First-principles data

As measured, Rh (Fm-3m) has a volume of 13.75 Å³/atom (diffraction).
Task: estimate the PBEsol result for Rh (space group Fm-3m).
Answer: V/N 13.5 Å³ per atom

Task: estimate the LDA result for 1T-SnSSe.
Answer: theoretical smallest direct gap 1.108 eV

Q: What does PBE give for the strontium hafnium tin oxide Sr2HfSnO6 (space group C2/m)?
A: The formation energy from the elements is -2.76 eV per atom.

Task: estimate the PBEsol result for VNbAs2Cl2 (space group P2/m).
Answer: cell length a 5.910 angstrom, length of lattice vector b 3.269 angstrom, c 6.479 angstrom, calculated density 5.309 g/cm3, mean NN distance 2.446 angstrom and lattice angle β of the conventional cell 114.4 °

Q: What does PBE give for the tungsten molybdenum oxide W2MoO9 (space group Cmmm) (remark: doubtful: the gap is so narrow that the bands may be inverted)?
A: The average electron effective mass is 0.23 m_0.

Task: estimate the PBEsol result for the indium aluminum phosphide InAlP2 (space group P3m1) ((11-20) biaxial strain, ε∥ = +2%, ε⊥ = 0).
Answer: strain energy per atom 9.831 meV per atom and mean in-plane normal stress in the tension-positive convention 3.345 GPa

Q: What does PBEsol give for YSc3InN5 (space group R3m) (+2.4% biaxial strain in the (0001) plane)?
A: The V/N is 12.5 Å³ per atom.

Q: What does revPBE give for half-Heusler TiCoSb (biaxially strained by -3% in the (111) plane)?
A: The theoretical smallest direct gap is 1.671 eV.

Q: What does LDA give for SiGe5N8 (space group Pm) (+1.5% biaxial strain in the (010) plane)?
A: The average electron effective mass is 0.30 m_0.

Q: What does PBE give for the Fe-Rh-Co compound Fe2RhCo (space group Fm-3m)?
A: The net magnetic moment μ is 2.14 Bohr magnetons per atom.

Task: estimate the LAK result for B2AsSb (space group R3m) (remark: doubtful: it includes the strain energy of another functional's geometry).
Answer: formation energy from the elements 0.20 eV per atom

Task: estimate the HSEsol result for the potassium yttrium titanium oxide KYTi2O6 (space group Amm2).
Answer: theoretical E_gap 3.56 eV

Q: What does HSE06@PBE give for Al3PAs2 (space group I-4m2)?
A: The theoretical E_gap is 2.15 eV.

Task: estimate the PET-OMat-S (machine-learned potential) result for Ti2ZrNbGe2Si6 (space group C222) (+1.6% biaxial strain in the (010) plane).
Answer: strain energy per atom 6.557 meV per atom and mean in-plane normal stress in the tension-positive convention 4.087 GPa

Task: estimate the PBEsol result for SnBiSbTe4 (space group I-4m2).
Answer: V/N 33.6 Å³ per atom

Q: What does LDA give for InGaAl2N4 (space group P3m1) (-0.5% uniaxial strain along [1-100])?
A: The theoretical E_gap is 1.39 eV.